Computed values

formula & symmetry & case & measured & method & remark & result \\
\hline
Kr & Im-3m, #229 & - & - & HSE06+D3 & doubtful & harmonic mean of the directional hole effective masses 2.843 m₀ \\
scandium calcium tantalum oxide (ScCa2TaO6) & Fm-3m, #225 & cell parameters taken from ScPb2TaO6 & - & HSE06 & - & computed energy band gap 4.67 eV \\
Hf3PtS2Se6 & P2/m, #10 & uniaxial strain ε = +0.5% along [010] & - & r2SCAN+D3(BJ) & - & E(ε) − E(0) 0.229 meV/atom; uniaxial normal stress (compression negative) 0.684 GPa \\
Sc5Ru4In & P4/mmm & - & - & PET-OMat-S (machine-learned potential) & - & C44 41.50 GPa; νH 0.316; aggregate compressional wave velocity VP 4.958 km s⁻¹; polycrystalline shear wave velocity 2.574 km s⁻¹; Debye temperature ΘD from the average sound velocity 328.5 K \\
calcium magnesium arsenide (CaMg5As4) & P-3m1, #164 & +2% biaxial strain in (0001), no Poisson relaxation & - & LDA & - & computed lowest direct band-gap energy E_dir 0.977 eV \\
UAu2Si2 & I4/mmm & - & ordered moment 0.9 μB (for U, give or take 0.1, in an up-up-down pattern of equal moments, at 2 K, by neutron diffraction and magnetisation, on a single crystal) & v2-sregTM & - & density of states N(E) averaged over approximately EF ± 0.4 eV 0.990 states/eV per atom; largest atomic spin magnetic moment 2.485 Bohr magnetons \\
TeSO4 & C2/c, #15 & pressurized to 4 GPa & - & HSE06+D3 & - & lattice parameter a 7.296 Å; unit-cell edge length b 11.09 Å; c 5.114 Å; crystal density 3.921 g/cm^3; mean nearest-neighbour distance 1.667 Å; min. S–1NN distance 1.434 Å \\
Al4BAs4Sb & R3m & - & - & MACE-MPA-0 (machine-learned potential) & - & lowest optical-branch frequency at the BZ center (negative for an imaginary mode) 45.25 cm⁻¹ \\
SiF4 & C2/c & +1% biaxial strain in the (001) plane & unstrained SiF4 (I-43m): volume 15.83 Å³/atom (diffraction) & rVV10 & - & volume 14.1 Å³ per atom \\
intermetallic Au6In5Bi & R32, #155 & +4.5% uniaxial deformation along [1-100], cell otherwise fixed & - & PBEsol & - & density of states N(E) averaged over approximately EF ± 0.4 eV 0.393 states/eV per atom; E(ε) − E(0) 14.10 meV/atom; uniaxial normal stress (compression negative) 4.361 GPa \\
intermetallic W2Ta3Ni & Cm, #8 & cell parameters taken from W2Mo3Ni & - & AM05 & - & computed energy band gap 0.00 eV \\
strontium iron nitride (SrFeN2) & Cmce, #64 & (100) in-plane biaxial strain of +0.75% & - & PET-MAD-S 1.6 (machine-learned potential) & - & E(ε) − E(0) 1.200 meV/atom; direction-averaged in-plane stress σip (positive for tension) 1.784 GPa \\
CaCu2Te2 & P-3m1 & - & - & SCAN & doubtful & CBM effective mass 0.41 m₀ \\
CuBi2S3F & P2_1/m, #11 & uniaxial strain ε = +1% along [010] & - & PET-OMat-S+D3(BJ) (machine-learned potential) & - & E(ε) − E(0) 0.355 meV/atom; uniaxial normal stress (compression negative) 0.576 GPa \\
YbFeIn5 & P4/mmm & - & - & PBEsol & not the ground state; 4f moments left out & net magnetic moment μ 0.21 μB per atom \\
CsBaAs & P-62m & - & - & HSE06 & - & computed lowest direct band-gap energy E_dir 0.596 eV; harmonic mean of the directional hole effective masses 0.355 m₀ \\